DFT results

According to PBE, Pb3 S4 Sn1 (space group Cmmm) has a ΔE_f of -0.5 eV/atom.

According to PBE, Al1 Co1 Fe2(110) (space group P4/mmm) (7.7 Å thick) has an electronic density of states near the Fermi level (within about 0.2 eV) of 0.999 states/eV per atom, a spin polarization ratio near the Fermi energy of -55.16 % and a max. atomic spin moment m_s of 2.483 μ_B.

According to PBEsol, a neutral C vacancy in tetragonal SrC2 (space group I4/mmm) (24-atom cell) has a net spin magnetisation per cell of 2.001 μ_B and a max. atomic spin moment m_s of 0.762 μ_B.

According to PBE, Li1 S1 (space group P63/mmc) has a calculated density of 1.962 g/cm³, a ⟨d_NN⟩ of 2.377 Å, a unit-cell edge length a of 3.986 Å, a cell length c of 9.592 Å and a mean shortest distance from S to any other atom of 2.156 Å.

According to PBEsol, Al1 B1 Ga1 P3(010) (space group Imm2) (3.6 Å thick) has a surface energy of 0.7 J/m^2.

According to r²SCAN+rVV10, Bi1 Sb1 Sn1 Te4 (space group C2/m) has a unit-cell edge length a of 7.583 Å, a unit-cell parameter b of 4.380 Å and a cell length c of 28.18 Å.

According to PBEsol, a neutral Si vacancy (site 2 of 2) in Si2GeN4 (space group P21/m) (42-atom cell) has an average outward relaxation of the first-neighbor shell around the defect of 0.072 Å and a largest displacement magnitude among host-lattice atoms of 0.187 Å.

At the LDA level, the (100) surface of C54 TiSi2 (space group Fddd) (3.6 Å film) shows a surface energy of 2.3 J/m^2.

At the SevenNet-0 (machine-learned potential) level, the (11-20) surface of LaY (space group P-6m2) (10.7 Å film) shows a surface energy of 0.5 J/m^2.

According to PBEsol, Ni1 Sn1 Ti2(100) (space group Ama2) (6.8 Å thick) (remark: doubtful: it includes the strain energy of another functional's geometry) has a surface energy of 1.5 J/m^2.

According to MACE-MPA-0 (machine-learned potential), a C_N center in WC-type NbN (site fraction 1/18) has a substitution energy E_sub of 2.2 eV.

At the r2SCAN level, a neutral N vacancy (site 2 of 4) in Sc3Al2GaN6 (space group R3) (24-atom cell) shows an average outward relaxation of the first-neighbor shell around the defect of -0.056 Å and a largest displacement magnitude among host-lattice atoms of 0.086 Å.

According to HSE03, a two-dimensional (2D) nanosheet of Hf2 S1 Se3 (remark: doubtful: it includes the strain energy of another functional's geometry) has a mixing enthalpy ΔH_mix with respect to HfS2 and HfSe2 in the same 2D structure of 0.880 meV per atom.

According to revPBE, WHfTi2O8 (space group P2) has a magnetization M of 0.1 μ_B/atom.

At the PBE0@PBE level, Ga2 In2 S1 Se3 (space group Cm) shows a calculated bandgap of 1.9 eV.

According to rev-vdW-DF2, fluorite-type Al2Cu (space group Fm-3m) (remark: doubtful: it includes the strain energy of another functional's geometry) has a ΔE_f of -0.2 eV/atom. When Al2Cu (θ, I4/mcm) is measured, the formation enthalpy is -40.2 kJ/mol.

According to PBE, Ga1 In2 P3(100) (space group I-4m2) (8.1 Å thick) (remark: doubtful: it includes the strain energy of another functional's geometry) has a surface energy of 0.6 J/m^2.

According to SevenNet-l3i5 (machine-learned potential), the (100) surface of WMnCo2P2 (space group Pmn21) (5.3 Å film) has a surface energy of 2.0 J/m^2.

According to PBE, Ir1 Te2 (space group Pa-3) has a unit-cell edge length a of 6.541 Å. Measurements on it find a = 6.432 Å (powder).

According to PBE, O4 Si1 Sn1 (space group P21) has a unit-cell edge length a of 5.294 Å, a unit-cell parameter b of 4.876 Å, a cell length c of 7.739 Å, a calculated density of 3.504 g/cm³, a ⟨d_NN⟩ of 1.745 Å and a β (conventional cell) of 90.05 deg.

According to WC, Co2 Fe1 Si1(110) (space group Fm-3m) (7.8 Å thick) (remark: doubtful: it includes the strain energy of another functional's geometry) has a surface energy of 2.2 J/m^2.

According to GFN1-xTB (tight binding), a neutral V_Se center (site 5 of 6) in Mo1 S1 Se3 Ti1 (space group P3m1) (simulation box of 36 atoms) (remark: doubtful: it relaxed to a cell whose proportions differ from the given one's by over 8%) has an electronic density of states near the Fermi level (within about 0.4 eV) of 0.566 states/eV per atom.

At the r2SCAN level, a Bi_Re center in a sheet of Mo1 Re1 S4 (+1.6% in-plane biaxial strain, 25% Bi doping) shows an electronic density of states near the Fermi level (within about 0.4 eV) of 0.150 states/eV per atom.

According to PBE, a neutral Si_Sn center in Mg2 N4 Si1 Sn1 (space group I-4) (32-site supercell, all Δμ = 0 relative to the elemental phases) (remark: doubtful: it includes the strain energy of another functional's geometry) has an E_form of -3.0 eV.